Computed values

inverse Heusler Fe2NiSi / vdW-DF / cell volume per atom 11.9 Å³/atom
Ti6CuRu2Zn3 (Cmmm) / HSE / near-Fermi-level density of states (DOS, window half-width ≈ 0.4 eV) 0.501 states/eV per atom / Hill-averaged shear modulus G_H 66.69 GPa / E_VRH 174.8 GPa / max. Γ phonon freq. (computed cell) 296.7 cm-1 / Ti2RuZn–Ti2CuZn mixing energy (P4/mmm endmembers as reference) 25.02 meV per atom / Poisson's ratio (Hill) 0.311
MoTa2W3 (Amm2, orthorhombic) / GGA-PBEsol / near-Fermi-level density of states (DOS, window half-width ≈ 0.2 eV) 0.438 states/eV per atom / Hill-averaged shear modulus G_H 120.8 GPa / E_VRH 316.7 GPa / unscreened plasma energy averaged over polarisation directions 7.297 eV / ρ_0λ averaged over transport directions 8.384 10⁻¹⁶ Ω m² / Poisson's ratio (Hill) 0.311
ScIr3 (Pm-3m, cubic), in the TiIr3 lattice / GGA-PBEsol / calculated bandgap 0.00 eV
strontium arsenide (Sr3As2) (P-3m1, trigonal) / HSE03 / calculated direct gap E_g,dir 1.274 eV
PbGe2Si2 (R3m, rhombohedral) / r2SCAN+rVV10 (remark: doubtful: it includes the strain energy of another functional's geometry) / E_f 0.24 eV per atom
Sr2Ir2InSi (P4mm, tetragonal) / HSE / calculated bandgap 0.00 eV
SrVF6 (R-3m, rhombohedral), in the BaVF6 lattice / r²SCAN / calculated bandgap 0.77 eV
Hf2SnS4TeSe (Cm, monoclinic) / r2SCAN+D3(BJ)-ATM+SOC (remark: doubtful: the gap is so narrow that the bands may be crossed or inverted) / calculated bandgap 0.02 eV
Ag4LaY (F-43m, cubic) / GGA-PBEsol / K_0 81 GPa
NbNi2Si2 (P4/mbm, tetragonal) / GGA-PBEsol / cell volume per atom 12.2 Å³/atom
AlN (P63/mmc) / N12 / cell volume per atom 8.2 Å³/atom; vs experimental value: AlN (P63mc): volume = 10.43 Å³/atom (diffraction)
HgCd3STe3 (Amm2, orthorhombic) / vdW-DF2 / cell volume per atom 37.0 Å³/atom
MgLa2SiO6 (I4/m, tetragonal), -1.2% (001) biaxial strain / r²SCAN (remark: without LO-TO splitting) / highest phonon wavenumber at q = 0 (without LO–TO splitting) 790 cm-1
cobalt digermanide (CoGe2) (I4/mcm, tetragonal) / HSE / cell volume per atom 13.4 Å³/atom
TaZrWMo (P4mm, tetragonal) / r²SCAN / E_f 0.04 eV per atom
Cd2Si2P3Bi (C2, monoclinic) / GW (G0W0 from HSE06) / calculated bandgap 1.21 eV
L10 platinum manganese / optB88-vdW / calculated bandgap 0.00 eV; vs experimental value: band gap = 0 eV (metallic, no gap)
MgZr2Rh (P4mm, tetragonal), uniaxial [110] strain of +1.5% / HSE / near-Fermi-level density of states (DOS, window half-width ≈ 0.2 eV) 0.378 states/eV per atom / mean Fermi velocity ⟨v_F⟩ 4.904 10⁵ m/s / strain energy per atom 1.909 meV per atom / axial stress under uniaxial loading (tensile positive) 1.951 GPa
CaSnSe2 (P4/mmm, tetragonal) / r²SCAN (remark: without LO-TO splitting) / highest phonon wavenumber at q = 0 (without LO–TO splitting) 180 cm-1
LaMo2Ge2C (P4/mmm, tetragonal) / PET-OMAD-S (machine-learned potential) / K_0 142 GPa
W2Nb2Si7Ge (I4mm, tetragonal) / GGA-PBEsol / near-Fermi-level density of states (DOS, window half-width ≈ 0.4 eV) 0.248 states/eV per atom / Hill-averaged shear modulus G_H 169.4 GPa / E_VRH 397.5 GPa / elastic constant C11 442.2 GPa / elastic constant C12 38.81 GPa / elastic constant C13 101.4 GPa
CsLiSO4 (F-43m) / r²SCAN / m_e* 0.60 m_e
Mn2Ni3Cu (P4/mmm, tetragonal) / GGA-PBEsol / cell volume per atom 10.9 Å³/atom